First-principles data

CuSn$_2$O$_3$ [Pmmn, No. 59]; rev-vdW-DF2; density of states within about 0.4 eV of the Fermi level 0.473 states/eV per atom
Mo2IrO6 [P-3m1]; PBEsol (remark: not the ground state); density of states within about 0.2 eV of the Fermi level 0.337 states/eV per atom; spin polarisation near the Fermi level -48.69 %; shear modulus (Hill average) 98.26 GPa; Young's modulus (Hill average) 265.0 GPa; elastic constant C11 411.4 GPa; elastic constant C12 243.8 GPa
Co$_3$Mn [P6$_3$/mmc, No. 194], +2% biaxial strain in the (0001) plane, other dimensions held; PBEsol+DMFT; largest lasting moment of a d shell in the paramagnet 1.465 μB; largest instantaneous moment of a d shell 2.500 μB; mass enhancement of the quasiparticles 2.134
C$_6$H$_8$As$_2$O$_4$S [P2$_1$/m, No. 11]; HSE06+D3; density 1.851 g/cm³; mean distance to the nearest neighbour 1.243 Å; lattice constant c 11.96 Å; β of the conventional cell 98.17 °; mean distance from the As site to its first shell of neighbours 1.592 Å
In2AlSb2As [P3m1]; r2SCAN; volume 31.0 Å³/atom
Si$_3$H$_{12}$AlN [R3m, No. 160]; rVV10; lowest optical phonon at the zone centre (negative if imaginary) -114.6 cm⁻¹
ordered Hf$_{0.25}$Zr$_{0.75}$CoPdIn [P$\bar{4}$3m, No. 215], on the lattice of HfZr3Co4Ni4In4; r2SCAN; density of states within about 0.4 eV of the Fermi level 0.330 states/eV per atom; spin polarisation near the Fermi level 26.96 %; largest spin moment on one atom 1.644 μB
RuPd3GeSi3 [R3]; MACE-MPA-0 (machine-learned potential); volume 14.0 Å³/atom
Sr2BiSbO6 [R-3], at 8 GPa; rSCAN; calculated smallest direct gap 3.533 eV
AgCo$_7$ [P$\bar{6}$m2, No. 187]; r2SCAN; energy of formation 0.19 eV/atom
dihafnium silicide (Hf$_2$Si) [I4/mcm, No. 140]; HSE12; density of states within about 0.2 eV of the Fermi level 0.233 states/eV per atom
C$_{18}$H$_4$F$_4$N$_4$Te$_4$ [P$\bar{1}$, No. 2]; r2SCAN+D4; volume 14.0 Å³/atom
MnIn$_3$Cd$_2$S$_8$ [R$\bar{3}$m, No. 166]; r2SCAN; energy of formation -0.80 eV/atom
MgPd$_5$ [C2/m, No. 12]; EAM (force field) (remark: without LO-TO splitting); top optical phonon 369 cm-1
Ti$_5$Sc$_3$P$_8$ [R$\bar{3}$m, No. 166]; PET-OMat-S (machine-learned potential) (remark: without LO-TO splitting); top optical phonon 362 cm-1
silicon dioxide (SiO$_2$) [P6$_3$22, No. 182], -2% uniaxial strain along [1-100]; PBEsol; mean electron mass 0.56 m_e; vs experimental value: SiO2 (amorphous): electron mass 0.5 m_e (film, tunnelling effective mass, thermally grown thin oxide, Fowler-Nordheim tunnelling)
C$_4$HClN$_2$S$_2$ [P2$_1$/c, No. 14], at 0.5 GPa; LDA; volume 14.2 Å³/atom; vs experimental value: C4HClN2S2 (P21/c) at ambient pressure: volume 16.40 Å³/atom (100 K, diffraction)
Ti$_5$Se$_4$ [I4/m, No. 87]; PBEsol; density of states within about 0.2 eV of the Fermi level 0.721 states/eV per atom
Ag$_5$F$_4$I [I4/m, No. 87], on the lattice of Ag5F4Br; r2SCAN; mean distance to the nearest neighbour 2.346 Å; mean distance from the I site to its 6 nearest neighbours 2.761 Å
AlPt$_7$ [Fm$\bar{3}$m, No. 225], at 2 GPa; GFN1-xTB (tight binding); volume 16.1 Å³/atom
Co$_2$RuTa [P4/mmm, No. 123], +2.4% uniaxial strain along [100]; LDA; density of states within about 0.2 eV of the Fermi level 1.005 states/eV per atom; mean Fermi velocity 3.305 10⁵ m/s; energy relative to the unstrained cell 5.243 meV/atom; uniaxial stress, positive in tension 5.791 GPa
CoFe$_6$Si [P4/mmm, No. 123], +1.5% biaxial strain in the (110) plane; PBEsol; net moment 1.79 μB/atom
SnMg$_4$Te$_5$ [Imm2, No. 44]; r2SCAN (remark: doubtful); hole mass (harmonic mean over directions) 1.451 m_e
AlLiMg$_2$Te$_4$ [I$\bar{4}$2m, No. 121]; HSE06; energy of formation -0.94 eV/atom